Simulation summary

r2SCAN+rVV10 run on rhombohedral Cs2RbAg3As2 in R-3m finished: density = 5.42 g/cm³, energy above competing phases = 34 meV/atom, cohesive energy = 2.66 eV/atom
HSE06 hybrid DFT run on orthorhombic K2Pd3Te4 in Fmmm finished: computed least direct gap = 0.90 eV
HSE06 hybrid DFT run on monoclinic Li2NH in P21/m finished: computed band gap = 4.25 eV
r2SCAN meta-GGA run on hexagonal RaAgAu in P-6m2 finished: energy of formation = -0.52 eV per atom
HSE06 hybrid DFT run on SrGa2Te4 in I422 finished: computed least direct gap = 1.36 eV [experimental value: SrGa2Te4 (I4/mcm): band gap 0.93 eV (powder, 295 K, diffuse reflectance)]
r2SCAN meta-GGA run on rhombohedral ordered Hf0.2Ti0.8N in R-3m finished: energy of formation = -1.91 eV per atom
r2SCAN+rVV10 run on demicheleite-(I) (BiSI) in Pnma finished: density = 6.60 g/cm³, energy above competing phases = -21 meV/atom, cohesive energy = 2.86 eV/atom [experimental value: density 6.75 g/cm³ (paraelectric phase I, X-ray density)]
r2SCAN meta-GGA run on monoclinic NaSbP2Se6 in P21 finished: density = 4.21 g/cm³, energy above competing phases = 10 meV/atom, cohesive energy = 2.95 eV/atom
optB86b-vdW run on TlAgMgCl6 in P312 finished: computed band gap = 0.81 eV
a learned potential, at 300 K with vibrations, on a structure that the potential relaxed and DFT didn't run on trigonal MgMoZn8 in P-3m1 finished: volume at 300 K with vibrations by a learned potential = 15.15 Å³ per atom
r2SCAN+rVV10 run on NdRu2Ir2B4 in I41cd finished: highest plasma frequency = 2.65 eV, ratio of the highest to the middle plasma frequency = 1.0
DFT (PBEsol) run on tetragonal CaCdSn2 in P4/mmm, wavelength: 532, thickness: 10 finished: chroma C* = 3, share of sunlight that a flat surface absorbs = 21 %, transmittance of daylight through a film 10 nm thick = 26 %, width of the hyperbolic range of photon energy = 0.00 eV, contrast of the reflectance between polarisations at 532 nm = 15 points
r2SCAN+rVV10 run on triclinic PdTeIBr in P-1 finished: net moment = 0.00 μB per atom
r2SCAN+rVV10 run on orthorhombic Rb2SnBi2 in Ibam finished: volume = 44.7 Å³ per atom
r2SCAN meta-GGA run on tetragonal Li2CaTi2N4 in I41/acd finished: computed least direct gap = 2.67 eV
r2SCAN meta-GGA run on tetragonal BaSmMn2O6 in P4/mmm (remark: 4f moments left out) finished: net moment = 0.70 μB per atom